SCAN run on M-type LuTaO4 finished: computed bandgap = 4.39 eV
PBE run on full-Heusler Fe2CoGa (space group Fm-3m) finished: lattice parameter along the a axis = 5.765 Å, volumetric mass density = 8.333 g/cc, average distance from each atom to its closest neighbor = 2.496 Å [measured: a = 5.767 Å (diffraction)]
PET-MAD-S 1.6 (machine-learned potential) run on ScInN2 (space group P-1) finished: E_f = -1.06 eV per atom
PBE+U run on Gd2Fe21B6 (space group Fm-3m) finished: magnetic moment per atom = 0.99 μB/atom
vdW-DF2 run on Ti3Ta2Nb3C4 (space group P3m1), +3.6% biaxial strain in the (0001) plane finished: density of states within about 0.4 eV of the Fermi energy = 0.779 states/eV per atom
PBEsol run on anticotunnite Na2S finished: computed direct gap Eg,dir = 2.160 eV
HSE06@PBE run on Ga2AlSbAs2 (space group Cm) finished: computed bandgap = 1.25 eV
PBEsol run on Li2NbBiO6 (space group R-3), (0001)-plane biaxial strain: +0.8% finished: strain perpendicular to the (0001) plane = -0.729 %
LDA run on Ge5Si9 (space group R3m) finished: computed direct gap Eg,dir = 0.883 eV
PW91 run on Al3PAs2 (space group P3m1), (0001)-plane biaxial strain: -0.5% finished: computed bandgap = 1.36 eV
PBE run on matlockite (PbFCl) (space group P4/nmm), -3% biaxial strain in the (001) plane finished: strain perpendicular to the (001) plane = 5.076 %
LDA run on SnC (space group Imm2) finished: density of states within about 0.2 eV of the Fermi energy = 0.265 states/eV per atom
WC run on Ge5SiN8 (space group R-3m), uniaxial strain ε = -3.6% along [1-100] finished: computed bandgap = 1.79 eV
PBE+D3(BJ) run on WMoS4 (space group P-6m2), uniaxial strain ε = +2.4% along [11-20] finished: static dielectric constant = 12.4
PBE+D3(BJ) run on InGaSe2 (space group P-3m1), (0001)-plane biaxial strain: -1.2% finished: min. optical phonon freq. at Γ (imag. as negative) = 16.52 1/cm
rev-vdW-DF2 run on ScB3N4 (space group Pmm2), pressure: 1.5 GPa finished: computed direct gap Eg,dir = 0.688 eV